{"formula": "Ba2(NO3)(OH)3", "sg": "P-62m", "xc": "HSE06 hybrid DFT", "calculated band-gap energy [eV]": 4.8}
{"formula": "NaCr2O3", "sg": "P-3m1", "xc": "r2SCAN meta-GGA", "largest atom-resolved magnetic moment [μ_B]": 2.71, "spontaneous magnetization [T]": 0.00}
{"formula": "KSrWMoO₆", "sg": "F4̄3m, cubic", "xc": "r2SCAN+U", "volumetric mass density [g/cm^3]": 6.50, "ΔE vs. competing phases [meV atom⁻¹]": -24}
{"formula": "Zr₃Rh₃AlSn₂", "sg": "P6̄2m, hexagonal", "xc": "DFT (PBE)", "volumetric mass density [g/cm^3]": 8.40, "ΔE vs. competing phases [meV atom⁻¹]": 128, "crystal binding energy relative to isolated atoms [eV atom⁻¹]": 5.75, "density of states at the Fermi energy [per eV per atom]": 0.93}
{"formula": "HfRuGe", "sg": "Pnma", "case": "no spin", "xc": "r2SCAN meta-GGA", "ΔHf [eV atom⁻¹]": -0.8}
{"formula": "Mn3FeB4", "sg": "Pm", "xc": "r2SCAN meta-GGA", "volumetric mass density [g/cm^3]": 6.62, "ΔE vs. competing phases [meV atom⁻¹]": 3, "crystal binding energy relative to isolated atoms [eV atom⁻¹]": 5.31, "density of states at the Fermi energy [per eV per atom]": 0.36}
{"formula": "BaMgSiS4", "sg": "I-4", "xc": "r2SCAN+rVV10", "ΔHf [eV atom⁻¹]": -1.6}
{"formula": "CsPbBiF6", "sg": "Cmcm", "xc": "r2SCAN meta-GGA", "ΔHf [eV atom⁻¹]": -2.7}
{"formula": "Rb₂O₂ (rubidium peroxide)", "sg": "Pnma, orthorhombic", "xc": "r2SCAN meta-GGA", "total magnetic moment per atom [μB per atom]": 0.0}
{"formula": "LuTa₂B₆", "sg": "P6/mmm, hexagonal", "xc": "r2SCAN meta-GGA", "volumetric mass density [g/cm^3]": 11.53, "crystal binding energy relative to isolated atoms [eV atom⁻¹]": 7.18, "density of states at the Fermi energy [per eV per atom]": 0.19}
{"formula": "K₂MgSi₂O₆", "sg": "I4̄2m, tetragonal", "xc": "r2SCAN meta-GGA", "mean atomic volume [Å^3/atom]": 15}
{"formula": "Fe₂WO₆", "sg": "Fdd2, orthorhombic", "xc": "r2SCAN+U", "total magnetic moment per atom [μB per atom]": 0.0}
{"formula": "KMnBiTe", "sg": "Cmmm, orthorhombic", "xc": "DFT (PBE)", "ΔHf [eV atom⁻¹]": -0.3}
{"formula": "copper(I) bromide-IV", "xc": "r2SCAN+rVV10", "mean atomic volume [Å^3/atom]": 21, "measured": "CuBr (F-43m): volume = 23.03 Å³/atom (diffraction)"}
{"formula": "CuSi₂O₅", "sg": "Ama2, orthorhombic", "xc": "r2SCAN+D4", "remark": "the magnetic order is undecided", "total magnetic moment per atom [μB per atom]": 0.1}
{"formula": "Lu₃SnC", "sg": "Pm3̄m, cubic", "xc": "r2SCAN meta-GGA", "volumetric mass density [g/cm^3]": 10.31, "ΔE vs. competing phases [meV atom⁻¹]": -127, "crystal binding energy relative to isolated atoms [eV atom⁻¹]": 5.54, "density of states at the Fermi energy [per eV per atom]": 0.40}